Simulation summary

Q: What does PBEsol give for Ca3MgS4 (Pm-3m)?
A: The mean atomic volume is 21.3 A^3/atom.

Q: What does HSE06 give for Nb1 Ru4 Sb4 Ta3 (P$\bar{4}$3m, No. 215) (remark: doubtful: it includes the strain energy of another functional's geometry)?
A: The ΔH$_{mix}$ relative to TaRuSb (F$\bar{4}$3m) and NbRuSb (F$\bar{4}$3m) is -1.078 meV/atom.

Q: What does LDA give for Mg3NF3 (Pm-3m) (+1.2% biaxial strain in the (111) plane)?
A: The calculated E$_{gap}$ is 3.66 eV.

Task: estimate the PBEsol result for Nb1 W1 (Pm$\bar{3}$m, No. 221).
Answer: DOS near E$_F$ (about ±0.4 eV) 0.640 states/eV per atom, G$_{VRH}$ 85.52 GPa, E$_{VRH}$ 230.4 GPa, max. Γ phonon freq. (computed cell) 241.2 cm^-1, mixing enthalpy (reference states: Nb and W, both in space group Im$\bar{3}$m) -48.02 meV/atom and Poisson's ratio ν$_H$ in the Hill approximation 0.347

Experiment gives SnO2 (P42/mnm) an electron mass of 0.3 m_e (density-of-states).
Task: estimate the PBE+SOC result for rutile tin dioxide (P4$_2$/mnm, No. 136).
Answer: conduction-band effective mass 0.18 m_e

Task: estimate the PBEsol result for Ag2 Au1 In1 (P3m1, No. 156).
Answer: Debye temperature from elastic constants 181.9 K

Task: estimate the PET-OMAD-S (machine-learned potential) result for Ba1 Mg2 Si2 (I4/mmm, No. 139).
Answer: single-crystal elastic constant C44 46.73 GPa, Poisson's ratio ν$_H$ in the Hill approximation 0.169, aggregate compressional wave velocity V$_P$ 5.441 km s⁻¹, polycrystalline shear wave velocity 3.434 km s⁻¹ and Debye temperature from elastic constants 394.2 K

When unstrained GaSb (F-43m) is measured, the Poisson's ratio is 0.248 (isotropic average of measured elastic constants), the longitudinal speed of sound is 4.3 km/s and the transverse speed of sound is 2.52 km/s. When unstrained GaSb (cubic, F-43m) is measured, the Young's modulus is 76 GPa (298 K). When unstrained GaSb (zincblende, F-43m) is measured, the shear modulus is 35.4 GPa (isotropic polycrystal average).
Q: What does PBEsol give for gallium antimonide (uniaxial [001] strain of +2%)?
A: The G$_{VRH}$ is 30.51 GPa, the E$_{VRH}$ is 75.94 GPa, the energy difference ΔE with respect to the unstrained lattice is 1.852 meV/atom, the Poisson's ratio ν$_H$ in the Hill approximation is 0.245, the aggregate compressional wave velocity V$_P$ is 4.038 km s⁻¹ and the polycrystalline shear wave velocity is 2.348 km s⁻¹.

Task: estimate the PBEsol result for Al4 Cu1 (I4/m, No. 87).
Answer: phonon-induced electrical resistivity parallel to the basal plane at 300 K 5.418 μΩ cm, phonon-limited electrical resistivity ρ$_c$ at 300 K 4.499 μΩ cm, λ 0.457 and average distance an electron travels between collisions at 300 K 14.07 nm

Task: estimate the PBEsol result for breithauptite (nickel antimonide) (P6$_3$/mmc, No. 194).
Answer: resistivity ρ at 300 K 8.9 μΩ cm

Q: What does optB88-vdW give for Hf2CuAl (Fm-3m)?
A: The mean Fermi speed is 2.905 10⁵ m/s.

Q: What does PBEsol give for silver bifluoride (R$\bar{3}$m, No. 166) (constrained to the NaHF$_2$ lattice)?
A: The mean nearest-neighbour distance is 1.419 Å and the mean Ag-site bond distance (CN = 6) is 2.320 Å.

Task: estimate the PBEsol result for Cu1 K1 Te1 (P4/nmm, No. 129) (remark: without LO-TO splitting).
Answer: highest Γ-point phonon frequency 153 cm^-1

Experiment gives In (I4/mmm) at ambient pressure a volume of 26.14 Å³/atom (diffraction).
Task: estimate the WC result for indium (I4/mmm, No. 139) (at 0.5 GPa).
Answer: mean atomic volume 25.9 A^3/atom

Task: estimate the r²SCAN+rVV10 result for InAlN2 (R3m) (-1.5% biaxial strain in the (0001) plane).
Answer: m$_h$* (harmonic average over directions) 0.419 m_e

Q: What does PET-OMat-S (machine-learned potential) give for Ga3 La1 Rh1 (I4mm, No. 107)?
A: The mean atomic volume is 20.2 A^3/atom.